Computed values

We ran PBE on intermetallic TiAu$_{2}$ in I4/mmm and found that its V/N is 17 Å³/atom. In experiments on it, the volume is 16.74 Å³/atom (diffraction).